First-principles data

Calculations on CuRhTe4 (P2/m) (+0.8% uniaxial deformation along [100]) with r2SCAN meta-GGA yield a DOS within ~0.2 eV of E_F of 0.292 states/eV per atom, a strain energy of 0.216 meV per atom and a longitudinal stress in uniaxial tension (+) or compression (−) of 0.391 GPa.

When unstrained GaN (hexagonal, P63mc) is measured, the band gap is 3.4 eV. Calculations on α-GaN (+2.4% strain along [1-100], no Poisson relaxation) with WC yield a calculated direct gap E_g,dir of 1.704 eV.

With vdW-DF-cx, we obtain for Zr2TiSSe5 (Cm) (remark: doubtful: the gap is so narrow that the bands may be crossed or inverted) a calculated direct gap E_g,dir of 0.235 eV.

Calculations on Rb2SCl6 (Fm-3m) (+1% uniaxial strain along [111]) with r2SCAN meta-GGA yield a lowest zone-center optical phonon frequency (negative if imaginary) of 51.06 cm⁻¹, a direction-averaged optical dielectric constant of 3.430, a directionally averaged long-wavelength refractive index of 1.852 and a linear birefringence (e-ray index minus o-ray index) of -0.009.

With PET-OMat-S (machine-learned potential), we obtain for Al2PdNi3Mg2 (I4mm) an aggregate shear-wave velocity V_S of 2.740 km s⁻¹ and a Debye temperature from elastic constants of 382.4 K.

Experimentally, PtSc (Pm-3m) has a volume of 17.48 Å³/atom (diffraction). Calculations on PtSc (Cmcm) with rev-vdW-DF2 yield a V/N of 19 A^3/atom.

Calculations on chalcopyrite CdGeP2 with HISS (remark: without LO-TO splitting) yield a maximum zone-center phonon frequency (no LO-TO splitting) of 412 cm⁻¹.

Calculations on Al2PdPt3Y2 (P3m1) with PET-OMAD-S (machine-learned potential) yield a modulus of rigidity (Hill average) of 46.07 GPa, an E_Hill of 123.2 GPa, an elastic stiffness coefficient c11 of 197.0 GPa, an elastic stiffness coefficient c12 of 113.3 GPa, an elastic stiffness coefficient c13 of 86.28 GPa and an elastic stiffness coefficient c33 of 173.6 GPa.